[PBE0] GaP: low-frequency dielectric constant = 11 [lab value: static permittivity 11.1 (zincblende, 298 K)]
[PBE0] double perovskite Ba2GdNbO6 (space group I4/m, No. 87): computed band-gap energy = 5.3 eV
[rev-vdW-DF2] Nd2Zr2O7 (space group Fd-3m): mean atomic volume = 14 Å3/atom [lab value: volume 13.86 Å³/atom (diffraction)]
[rVV10] α-Mg3Bi2: mean atomic volume = 29 Å3/atom
[HSE06 with spin-orbit coupling] Cu3SbSe3 (space group Pnma, No. 62), based on the r2SCAN crystal structure: computed band-gap energy = 1.3 eV [lab value: optical gap 0.95 eV (roughly, from a Tauc plot for an indirect gap, at room temperature, by optical absorption, on a powder)]
[HSE06] EuPO4 (space group P21/c): magnetic moment = 1.0 μB per atom
[r²SCANh] chalcanthite (CuSO4·5H2O): computed min. direct gap = 3.35 eV
[SCAN] Zr2Ga (space group I4/mcm, No. 140): unit-cell parameter a = 6.690 Å, lattice constant c = 5.421 Å [lab value: a = 6.712, c = 5.443 Å (CuAl2 type)]
[revPBE+D3] ScCo2 (space group Fd-3m, No. 227): site-resolved spin magnetic moment of Sc = 0.21 Bohr magnetons, site-resolved spin magnetic moment of Co = 1.01 Bohr magnetons
[vdW-DF2] ZrSnS3 (space group Pnma, No. 62): unit-cell parameter a = 9.732 Å, lattice parameter b = 3.864 Å, lattice constant c = 14.266 Å [lab value: a = 9.188, b = 3.717, c = 13.839 Å (diffraction, on the paper's own axes)]
[vdW-DF3-opt2] FeB-type YPt (space group Pnma): mean atomic volume = 22 Å3/atom
[r²SCAN+D3] chalcopyrite ZnGeP2: unit-cell parameter a = 5.419 Å, lattice constant c = 10.676 Å [lab value: a = 5.465 Å]
[SCAN] Ti3AlC2 (space group P63/mmc, No. 194) (remark: the same as without the splitting, since it is a metal in SCAN): top Γ-point phonon frequency ν_max with the long-range dipole-dipole (LO-TO) correction = 677 cm⁻¹
[PBE] NaCl-type YbP: isotropic modulus of rigidity = 39.4 GPa, orientation-averaged Young's modulus = 98.7 GPa, polycrystalline Poisson's ratio ν = 0.253, elastic constant C11 = 165 GPa, elastic constant C12 = 17.1 GPa, elastic constant C13 = 17.1 GPa [lab value: C11 270.3 GPa (NaCl structure, single crystal, Brillouin scattering), C12 150.4 GPa (NaCl structure, single crystal, Brillouin scattering)]
[PBE] CsLaP4O12 (space group P21): mean atomic volume = 17 Å3/atom [lab value: volume 16.23 Å³/atom (293 K, diffraction)]
[r²SCAN] K3Nb2AsSe11 (space group Cc, No. 9): computed band-gap energy = 1.5 eV
[PBEsol, harmonic, on the crystal relaxed again in that] 1T-TiSe2 (remark: without LO-TO splitting): highest optical phonon frequency at Γ = 306 cm⁻¹
[PBE+D3] BiTeCl (space group P63mc, No. 186): unit-cell parameter a = 4.246 Å, lattice constant c = 12.473 Å [lab value: a = 4.241 Å]
[AM05] InTe (space group Fm-3m): unit-cell parameter a = 6.171 Å [lab value: a = 6.177 Å (298 K)]
[r²SCAN+D3] CsPbI2Br (space group Pnma, No. 62): formation enthalpy = -1.3 eV atom⁻¹
[r²SCANh] layered LiCoO2 (space group R-3m) (remark: without LO-TO splitting): highest optical phonon frequency at Γ = 627 cm⁻¹ [lab value: highest zone-centre phonon 595 cm⁻¹ (rhombohedral layered, Raman spectroscopy)]
[AM05] rock-salt EuTe (remark: the same as its TO mode, since it is a metal in this method): νLO(Γ) = 120 cm⁻¹ [lab value: EuTe (phase not stated): zone-centre LO phonon 145 cm⁻¹ (1.8 K, resonant Raman scattering)]
[r²SCAN+U, at 300 K with vibrations] MnWO4 (space group P2/c): mean atomic volume = 12 Å3/atom [lab value: volume 11.58 Å³/atom (diffraction)]
[LAK] rhombohedral perovskite LaAlO3: elastic constant C33 = 428 GPa, elastic constant C44 = 118 GPa, elastic constant C66 = 125 GPa [lab value: C33 411 GPa (Brillouin scattering and ultrasound), C44 121 GPa (Brillouin scattering and ultrasound), C66 93 GPa (Brillouin scattering and ultrasound)]
[PBE0] CsLiSO4 (space group Pnma, No. 62): formation enthalpy = -2.0 eV atom⁻¹
[PBE0] NaYbP2S6 (space group P-1, No. 2): unit-cell parameter a = 6.939 Å, lattice parameter b = 7.105 Å, lattice constant c = 9.174 Å, α = 86.69 degrees, lattice angle β = 88.04 degrees, unit cell angle ∠(a, b) = 88.06 degrees
[PBEsol] Li2In2GeSe6 (space group Cc, No. 9): mean atomic volume = 25 Å3/atom [lab value: volume 25.68 Å³/atom (296 K, diffraction)]
[rev-vdW-DF2] spinel ZnGa2O4 (space group Fd-3m) (remark: without LO-TO splitting): highest optical phonon frequency at Γ = 673 cm⁻¹ [lab value: highest zone-centre phonon 714 cm⁻¹ (Raman)]
[r²SCANh] CuH (space group P63mc): computed min. direct gap = 2.31 eV
[revPBE+D3] VOCl (space group Pmmn, No. 59) (remark: in its own antiferromagnetic order): magnetic moment = 0.0 μB per atom
[PBE] B1 KF: computed band-gap energy = 6.0 eV [lab value: band gap 11.0 eV (NaCl structure, approximate value)]
[r²SCANh] chalcopyrite CuGaTe2: computed min. direct gap = 1.34 eV [lab value: band gap 1.23 eV (chalcopyrite)]